Computed values

| Crystal | Symmetry | System | Theory | Remark | Result | experiment |
|---|---|---|---|---|---|---|
| Cs2Ag2TiTe4 | P42/nnm | - | PBE | - | mass density 5.13 g cm⁻³; E_coh 3.13 eV per atom | - |
| CsMnReCl7 | P3m1 | - | r2SCAN+U | - | cell volume per atom 28.1 Å³/atom | - |
| VSb2O6(OH) | P-1 | - | r2SCAN+U | - | cell volume per atom 11.1 Å³/atom | - |
| 3R-Nb2CS2 | - | - | the RPA on formation and cohesion (on PBE's orbitals) | - | formation energy E_f at the RPA level -1.00 eV per atom; RPA cohesive energy 6.21 eV per atom | - |
| AuVS2 | R3m | - | r2SCAN | - | mass density 7.07 g cm⁻³; formation energy with respect to competing phases 22 meV per atom; E_coh 4.31 eV per atom; total DOS at the Fermi energy 0.19 per eV per atom | - |
| KMnFeF6 | Pmmm | - | r2SCAN linear response | - | linear-response magnon bandwidth W 75 meV; Weiss constant θ from linear-response J_ij -557 K; magnon velocity v_m calculated by the linear-response method 24.7 km/s | - |
| B20 cobalt monogermanide | - | - | r2SCAN | - | bulk modulus B 174 GPa | - |
| Ca3Co5O10 | Cm | - | r2SCAN+U | - | mass density 4.94 g cm⁻³; formation energy with respect to competing phases 97 meV per atom | - |
| TiOBr | Pmmn | - | PBE | - | ΔH_f -2.13 eV per atom | - |
| Na2LiBe2F7 | P-421m | - | r2SCAN | - | mass density 2.49 g cm⁻³; formation energy with respect to competing phases 4 meV per atom; E_coh 4.77 eV per atom | - |
| Na3Ac2Ta3O12 | R-3 | - | HSE06 | - | magnetic moment per atom 0.00 μB/atom | - |
| LiAlC | Pnma | - | HSE06 | - | computed VBM–CBM gap 1.65 eV | - |
| Hf3Os3BeSi2 | P-62m | - | r2SCAN | - | cell volume per atom 14.8 Å³/atom | - |
| NaNi2GeO6 | Cmcm | - | r2SCAN+rVV10 | the magnetic order is undecided | magnetic moment per atom 0.00 μB/atom | - |
| KNbSe2 | P63/mmc | - | PBE | - | cell volume per atom 23.2 Å³/atom | volume = 22.34 Å³/atom (diffraction) |
| lithium tetrahydrogallate | Cmcm | - | HSE06 | - | computed VBM–CBM gap 5.68 eV | - |
| FeHPO3 | Cmc21 | - | r2SCAN+U | - | cell volume per atom 11.5 Å³/atom | - |
| HfTaO3(BO3) | R3 | - | PBE | - | mass density 7.44 g cm⁻³; formation energy with respect to competing phases 109 meV per atom; E_coh 7.22 eV per atom | - |
| K3LiCr2O8 | P-3m1 | - | HSE06 | - | computed smallest direct gap 4.42 eV | - |
| iron palladium | P4/nmm | - | r2SCAN | - | maximum local moment m_max 3.19 μ_B; μ_0M 1.44 T; magnitude of the spin polarisation P at the Fermi energy 61 %; FM stabilisation energy against the most favourable competing order 8 meV per magnetic atom | FePd (CuAuI type, P4/mmm): ordered moment = 2.85 μB (for Fe); FePd (tetragonal, P4/mmm): saturation magnetisation = 1.39 T |
| NaTiF4 | Cmmm | - | r2SCAN | - | ΔH_f -3.47 eV per atom | - |
| NaIr4B4 | P42/n | - | PBE | - | magnetic moment per atom 0.00 μB/atom | - |
| ScCo3B | Pm-3m | - | PBE | - | magnetic moment per atom 0.20 μB/atom | - |
| AgMn2FeSe4 | P-42m | - | HSE06 | - | computed VBM–CBM gap 1.77 eV | - |
| Li3Ti2O5 | C2/m | no spin | r2SCAN | - | mass density 3.75 g cm⁻³; E_coh 5.69 eV per atom; total DOS at the Fermi energy 0.446 per eV per atom | - |
| TlAlTe2 | I4/mcm | - | r2SCAN | - | magnetic moment per atom 0.00 μB/atom | - |
| SrGeTeO6 | P312 | - | PBE | - | mass density 5.06 g cm⁻³; E_coh 4.72 eV per atom | - |
| CdZnNI | Pnma | - | r2SCAN | - | mass density 5.79 g cm⁻³; formation energy with respect to competing phases 52 meV per atom; E_coh 2.40 eV per atom | - |
| NH4CdCl3-type strontium hafnium selenide | - | - | PBE | - | magnetic moment per atom 0.00 μB/atom | - |
| TaNS | P3m1 | - | r2SCAN+rVV10 | - | computed VBM–CBM gap 1.30 eV | - |
| PbSn(BO3)2 | R-3 | - | r2SCAN+U | - | magnetic moment per atom 0.00 μB/atom | - |
| NaCo2GaSe4 | I-42m | - | r2SCAN | - | magnetic moment per atom 0.00 μB/atom | - |